Simulation summary

## Zn2GaAlIn2O8 (space group C2/m)
MACE-MPA-0+D3(BJ) (machine-learned potential) results
volume: 11.5 Å³/atom

## monoclinic Al₄Co₃ (space group C2/m)
PBEsol results
volume: 13.8 Å³/atom

## TiLi (space group P4/nmm)
PET-OMat-S (machine-learned potential) results
volume: 18.4 Å³/atom

## tetragonal SnAuCu (space group I4/mmm)
MACE-MPA-0 (machine-learned potential) results
volume: 18.9 Å³/atom

## tetragonal ZrHfSr₂O₆ (space group I4/m)
PBE results
volume: 14.1 Å³/atom

## SiSn (space group Cm)
PW91 results
volume: 27.9 Å³/atom

## HfWO4 (space group Pmn21)
PBE results
volume: 12.2 Å³/atom

## monoclinic VNbO₅ (space group Cm)
PBEsol results
volume: 13.0 Å³/atom

## NbWSe4 (space group C2/m)
r²SCAN+D3(BJ) results
volume: 21.2 Å³/atom

## monoclinic CSi₅ (space group C2/m)
GFN1-xTB (tight binding) results
volume: 18.1 Å³/atom

## rhombohedral ZnCdO₂ (space group R3m)
PBEsol results
volume: 13.8 Å³/atom

## tetragonal TaAlBiLiO₆ (space group P4mm)
PBE results
volume: 12.1 Å³/atom

## chalcostibite CuSbS₂
PET-OMat-S (machine-learned potential) results
volume: 21.2 Å³/atom
experiment: volume 20.69 Å³/atom (diffraction)

## GeSiCSn (space group R3m)
PBEsol results
volume: 18.4 Å³/atom

## cubic GaAlPt (space group F4̄3m)
PBEsol results
volume: 17.1 Å³/atom

## monoclinic Sn₃SiS₈ (space group C2)
PET-OMat-S (machine-learned potential) results
volume: 28.1 Å³/atom